crystal & space group & case & experiment & functional & remark & computed band gap [eV] \\
\hline
intermetallic Sr$_4$CaZn & P4/mmm, no. 123 & -3.6% biaxial strain parallel to (001), zero out-of-plane strain & - & PBEsol+D3(BJ) & - & 0.00 \\
Rh3Li2 & R-3m & on the lattice of Rh3Ni2 & - & PBEsol+DMFT & - & 0.00 \\
Hf$_3$TiCr$_2$Si$_4$ (hafnium titanium chromium silicide) & Amm2, no. 38 & uniaxially strained by +1% along [100] & - & HSE06 & - & 0.00 \\
CsUF$_6$ (cesium uranium fluoride) & R$\bar{3}$, no. 148 & - & - & HSE06 & - & 4.39 \\
LaSb$_2$ (lanthanum antimonide) & P4/nmm, no. 129 & - & LaSb2 (Cmce): band gap 0 eV (a metal, no gap) & rMS-RPBEl & - & 0.00 \\
BaAl$_2$ZrO$_6$ (barium aluminum zirconium oxide) & P4/mmm, no. 123 & - & - & evGW0@r²SCAN & - & 3.23 \\
Ca2Pd2Ag & C2/c & - & - & HSE12 & - & 0.00 \\
Ag$_2$HgSnSTe$_3$ & Cm, no. 8 & (010) in-plane biaxial strain of -1.6% & - & GW (G₀W₀@r²SCAN) & doubtful & 0.25 \\
V2Fe & I4/mmm & on the lattice of V2Ru & - & PBEsol & - & 0.00 \\
LiAs$_3$O$_8$ & C2/m, no. 12 & - & - & r2SCAN & - & 1.98 \\
CaNiBr$_6$ (calcium nickel bromide) & R$\bar{3}$, no. 148 & - & - & PBEsol+U & - & 0.33 \\
ordered HgS$_{0.6}$Se$_{0.4}$ & Cm, no. 8 & uniaxially strained by +2.4% along [010] & - & r2SCAN & - & 0.00 \\
In$_2$Al$_6$P$_5$As$_3$ & P3m1, no. 156 & - & - & PBEsol & - & 0.74 \\
Ta2NbGa2 & P4/mbm & - & - & HSE06 & - & 0.00 \\
AsSb & P6$_3$/mmc, no. 194 & - & AsSb (R3m): band gap 0 eV (metallic, no gap) & rev-vdW-DF2 & - & 0.00 \\
Mg$_2$AlSi$_2$ (magnesium aluminum silicide) & Immm, no. 71 & uniaxially strained by +1.6% along [010] & - & HSE06 & - & 0.00 \\